Within PBEsol, rhombohedral barium silver antimonide (BaAg<sub>4</sub>Sb<sub>2</sub>) in R-3m (keeping the SrAg<sub>4</sub>Sb<sub>2</sub> lattice) (remark: without LO-TO splitting) is found to have an ω<sub>max</sub>(Γ) of 157 cm^-1. Within r2SCAN, zinc-blende beryllium telluride (+1% uniaxial deformation along [001]) (remark: without LO-TO splitting) is found to have an ω<sub>max</sub>(Γ) of 453 cm^-1. Experimentally, BeTe (F-43m) has a highest zone-centre phonon of 461 cm⁻¹ (film, Raman scattering). AuTlBr4 in C2/m (-1.5% biaxial strain in the (010) plane) was studied in rVV10 (remark: without LO-TO splitting), where its ω<sub>max</sub>(Γ) equals 223 cm^-1. tetragonal InLa<sub>2</sub>Zn<sub>3</sub>Al<sub>4</sub> intermetallic in P-4m2 was studied in PBEsol (remark: without LO-TO splitting), where its ω<sub>max</sub>(Γ) equals 337 cm^-1. Within PET-OMat-S (machine-learned potential), tetragonal lead zinc selenide (Pb<sub>3</sub>ZnSe<sub>4</sub>) in P4/mmm (remark: without LO-TO splitting) is found to have an ω<sub>max</sub>(Γ) of 181 cm^-1. Within PBEsol, BaPdZn2Al in Imm2 (at 2 GPa) (remark: without LO-TO splitting) is found to have an ω<sub>max</sub>(Γ) of 286 cm^-1. tetragonal strontium silver oxide (SrAgO<sub>2</sub>) in P4/mmm was studied in PBEsol (remark: without LO-TO splitting), where its ω<sub>max</sub>(Γ) equals 564 cm^-1. Within Stillinger-Weber (force field), monoclinic HgZn<sub>3</sub>S<sub>2</sub>Se<sub>2</sub> in Pm (+3% uniaxial deformation along [100]) (remark: without LO-TO splitting) is found to have an ω<sub>max</sub>(Γ) of 436 cm^-1. Within r2SCAN, tetragonal tin lead selenide (Sn<sub>4</sub>PbSe<sub>5</sub>) in I4/m (pressurized to 4 GPa) (remark: without LO-TO splitting) is found to have an ω<sub>max</sub>(Γ) of 143 cm^-1. rhombohedral lead germanide (PbGe<sub>7</sub>) in R3 was studied in PET-OMat-S (machine-learned potential) (remark: without LO-TO splitting), where its ω<sub>max</sub>(Γ) equals 241 cm^-1. Within HSE06, orthorhombic TiRu<sub>2</sub>NiAl<sub>2</sub> intermetallic in Cmmm (remark: without LO-TO splitting) is found to have an ω<sub>max</sub>(Γ) of 364 cm^-1. PtMn in Pm-3m was studied in r2SCAN (remark: not the ground state; without LO-TO splitting), where its ω<sub>max</sub>(Γ) equals 204 cm^-1. Within r2SCAN, magnesium metasilicate post-perovskite (+2% uniaxial deformation along [010]) (remark: without LO-TO splitting) is found to have an ω<sub>max</sub>(Γ) of 827 cm^-1. Experimentally, unstrained MgSiO3 (R-3) has a highest zone-centre phonon of 802 cm⁻¹ (powder, 293 K, Raman spectroscopy). orthorhombic barium silver tin sulfide (BaAg<sub>2</sub>SnS<sub>4</sub>) in I222 was studied in SevenNet-0 (machine-learned potential) (remark: without LO-TO splitting), where its ω<sub>max</sub>(Γ) equals 300 cm^-1. monoclinic tungsten diarsenide (WAs<sub>2</sub>) in C2/m ((001)-plane biaxial strain: +1%, cell clamped out of plane) was studied in r2SCAN (remark: without LO-TO splitting), where its ω<sub>max</sub>(Γ) equals 277 cm^-1. Within PBEsol, Ca2Cu3Sn in R-3m (remark: without LO-TO splitting) is found to have an ω<sub>max</sub>(Γ) of 211 cm^-1.